## NaRhAs (P2₁3)
PBEsol results
computed electronic band gap: 0.00 eV

## Sn3Si3C4Ge2 (P3m1), at 2 GPa
HSE06 results
computed electronic band gap: 0.00 eV

## TiSe₅ (Cmcm), biaxially strained by -1.2% in the (010) plane
HSEsol results
computed electronic band gap: 0.00 eV

## Sb3AsP12 (R3m)
rMS-RPBEl results
computed electronic band gap: 0.00 eV

## BaCF (C2/m), strained +4.5% in shear between [100] and [010]
r²SCANh results
computed electronic band gap: 4.30 eV

## SrGa₆ (Pm3̄m)
LAK results
computed electronic band gap: 0.00 eV

## Fe3As (Pm-3n)
HSE06 results
computed electronic band gap: 0.00 eV

## ordered PtNbMo₀.₅W₀.₅S₆ (C2)
rev-vdW-DF2 results
computed electronic band gap: 0.00 eV

## CuPN2 (I-42d), +2.4% biaxial strain in the (001) plane
HSE06 results
computed electronic band gap: 3.40 eV

## Ba2CdBr6 (P-31m)
rev-vdW-DF2 results
computed electronic band gap: 2.87 eV

## KNaPuCl₆ (Cm)
BEEF-vdW results
computed electronic band gap: 0.57 eV

## NaBaCoH₆ (F4̄3m), strained +2.25% in shear between [110] and [001]
LC-ωPBE results
computed electronic band gap: 9.66 eV

## Sn₃Zr₂SSe₉ (P3m1), ε_[112̄0] = +1.5%, uniaxial
r²SCAN+D3(BJ) results
computed electronic band gap: 0.56 eV

## LiPt₃ (Pm3̄m)
GW (G0W0@PBEsol) results
computed electronic band gap: 0.00 eV

## orthorhombic SrSnO3 (Pnma)
HSE06 results
computed electronic band gap: 3.60 eV
measured: band gap 3.88 eV (powder, optical absorption edge)

## La2LuAg (I4/mmm)
HSE06 results
computed electronic band gap: 0.00 eV

## auric chloride (P2₁/c), under 2 GPa pressure
HSE06+D3 results
computed electronic band gap: 2.41 eV

## Mg3MnN2O (P4/mmm)
HSE06 results
computed electronic band gap: 0.00 eV

## SmInTeSe (R3m)
HSE06 results
computed electronic band gap: 0.00 eV

## Nb₂MoRu₄Ag (P4/mmm), under biaxial strain of -3% in the (001) plane, other dimensions fixed
optB88-vdW results
computed electronic band gap: 0.00 eV

## Ba₃SrTaNbO₉ (P3m1), biaxially strained by +2% in the (0001) plane
GW (G0W0@HSE06) results
computed electronic band gap: 5.13 eV

## C3S8 (P-1), at 6 GPa
HISS results
computed electronic band gap: 1.94 eV

## ordered NbS₀.₅Se₀.₅Te (P3m1), biaxially strained by -0.5% in the (0001) plane
SCAN+rVV10 results
computed electronic band gap: 0.00 eV

## Mo₂W₂PdPt₇ (Pmm2), biaxially strained by -1.5% in the (001) plane
BEEF-vdW results
computed electronic band gap: 0.00 eV